Simulation summary

DFT-LDA run on (110)-oriented rutile TiO₂ surface (P4₂/mnm), 9.7 Å film finished: ionization potential (IP) = 7.74 eV [expt.: ionisation energy = 8.2 eV ((110) face)]
GGA-PBE run on (101̄0)-oriented 4H-SiC surface, 5.3 Å film, hydrogen-capped finished: ionization potential (IP) = 5.07 eV
GGA-PBE run on (0001)-oriented ilmenite-type ZnSnO₃ surface (R3̄), 14.3 Å film finished: ionization potential (IP) = 6.89 eV
HSE06+D3(BJ) run on hexagonal In1 Te1 (P6̄m2), sheet, 1 layer finished: ionization potential (IP) = 5.88 eV
LAK run on (001)-oriented rock-salt SrO surface, 10.4 Å film finished: ionization potential (IP) = 3.83 eV
HSE06@PBE run on In2GaAlN4 (P3m1), (11-20) surface, 8.4 Å film finished: ionization potential (IP) = 6.12 eV
PBE0@PBE run on (100)-oriented orthorhombic Al2 Ga1 N1 P2 surface (Imm2), 3.6 Å film finished: ionization potential (IP) = 6.31 eV
DFT-LDA run on (101̄0)-oriented trigonal Cd1 Mg2 O6 Zn3 surface (P31m), 5.0 Å film finished: ionization potential (IP) = 5.84 eV
HSE run on α-SnSe (Pnma), sheet, 3 layers finished: ionization potential (IP) = 4.66 eV [expt.: SnSe (orthorhombic (GeS-type, Pnma)): ionisation energy = 4.92 eV ((100) face, XPS secondary cut-off)]
DFT-LDA run on CrBr3 (R-3), sheet, 1 layer finished: ionization potential (IP) = 5.99 eV
GGA-PBEsol run on (100)-oriented tetragonal Br4 Cd3 F2 surface (I4/mmm), 15.8 Å film finished: ionization potential (IP) = 7.05 eV
GGA-PBEsol run on (100)-oriented tetragonal Cd1 Cu2 S4 Ti1 surface (I4̄2m), 5.4 Å film finished: ionization potential (IP) = 5.99 eV